Calculated properties

r²SCAN+D3(BJ) predicts that Sc2AlInN4 (Cm) has a bulk modulus B0 of 218 GPa.
PET-OMAD-S (machine-learned potential) gives Mo2WGeSi5 (Cm, monoclinic) a bulk modulus B0 of 201 GPa.
PET-MAD-S 1.6+D3(BJ) (machine-learned potential) predicts that In2AlGaSb4 (I-42m, tetragonal) has a bulk modulus B0 of 47 GPa.
PET-MAD-S 1.6 (machine-learned potential) gives WMoGe2Si2 (C2/m, monoclinic) a bulk modulus B0 of 185 GPa.
DFT-PBE gives La2AlGaO6 (R-3, rhombohedral) a bulk modulus B0 of 171 GPa.
DFT-PBE predicts that MgZnGeO4 (Imma, orthorhombic) has a bulk modulus B0 of 163 GPa.
MACE-MPA-0 (machine-learned potential) gives BaCuRuAs2 (I-4m2, tetragonal) a bulk modulus B0 of 60 GPa.
DFT-PBEsol predicts that TaMoN2 (P-3m1) has a bulk modulus B0 of 365 GPa.
PBE+D3(BJ) predicts that BiSbSe3 (R3m) has a bulk modulus B0 of 40 GPa.
SevenNet-l3i5 (machine-learned potential) predicts that Cd2InGa3O8 (R-3m, rhombohedral) has a bulk modulus B0 of 149 GPa.
DFT-PBEsol gives Hf2CO (R-3m, rhombohedral) a bulk modulus B0 of 225 GPa.
PET-MAD-S 1.6 (machine-learned potential) gives Zn3STe2 (C222, orthorhombic) a bulk modulus B0 of 54 GPa.
MACE-MPA-0 (machine-learned potential) predicts that cristobalite-type GeO2 (P41212, tetragonal) has a bulk modulus B0 of 18 GPa. As measured, GeO2 (rutile, P42/mnm) has a bulk modulus of 265 GPa (single crystal, isothermal, K' assumed 4, diamond anvil cell XRD).
PET-OMat-S (machine-learned potential) gives Hf5TiCr2N8 (I4/mmm, tetragonal) a bulk modulus B0 of 248 GPa.
MACE-MPA-0 (machine-learned potential) gives HfZr2W3N6 (P3, trigonal) a bulk modulus B0 of 245 GPa.
WC gives rock-salt HfN (Fm-3m, cubic) a bulk modulus B0 of 286 GPa. Experimentally, it has a bulk modulus of 306 GPa (rock salt).
PET-OMAD-S (machine-learned potential) gives Ta2WCN2 (Amm2, orthorhombic) a bulk modulus B0 of 314 GPa.
SevenNet-l3i5 (machine-learned potential) predicts that InAlGa2AsPSb2 (Cm) has a bulk modulus B0 of 51 GPa.
DFT (LDA) predicts that CoIr (P4/mmm, tetragonal) has a bulk modulus B0 of 350 GPa.
PBE+D3(BJ) predicts that Hf2ZrS3Se3 (P3m1, trigonal) has a bulk modulus B0 of 38 GPa.
Stillinger-Weber (force field) gives Hg4TeS3 (P-43m, cubic) a bulk modulus B0 of 60 GPa.
MACE-MPA-0 (machine-learned potential) gives MnVO4 (Cmmm, orthorhombic) a bulk modulus B0 of 140 GPa.
DFT-PBEsol predicts that FePtSi2 (P21, monoclinic) has a bulk modulus B0 of 234 GPa.
MACE-MPA-0+D3(BJ) (machine-learned potential) gives ScAlO3 (R3c, rhombohedral) a bulk modulus B0 of 183 GPa. Experiment gives ScAlO3 (orthorhombic perovskite, Pnma) a bulk modulus of 218 GPa (298 K).
DFT-PBEsol predicts that Pt3S2Se4 (C2/m, monoclinic) has a bulk modulus B0 of 54 GPa.
DFT (r2SCAN) gives Ge3N4 (I-43d) a bulk modulus B0 of 206 GPa. As measured, Ge3N4 (Fd-3m) has a bulk modulus of 322 GPa (laser ultrasonics).
DFT-PBE gives NbMo5 (P2/m, monoclinic) a bulk modulus B0 of 244 GPa.
GFN1-xTB (tight binding) predicts that In3AlGa2N6 (P31m, trigonal) has a bulk modulus B0 of 85 GPa.
MACE-MPA-0 (machine-learned potential) predicts that NbPt2Al3 (Pmc21, orthorhombic) (remark: doubtful: it relaxed to a cell whose proportions differ from the given one's by over 8%) has a bulk modulus B0 of 156 GPa.
SevenNet-0 (machine-learned potential) gives SiGeN2O (P21, monoclinic) a bulk modulus B0 of 96 GPa.
DFT-PBEsol gives BaSrZnTeO6 (F-43m, cubic) a bulk modulus B0 of 137 GPa.
SevenNet-0 (machine-learned potential) gives FeCoNi (P3m1) a bulk modulus B0 of 132 GPa. Experiment gives FeCoNi (alloy, Fm-3m) a bulk modulus of 177 GPa (from single-crystal sound velocities).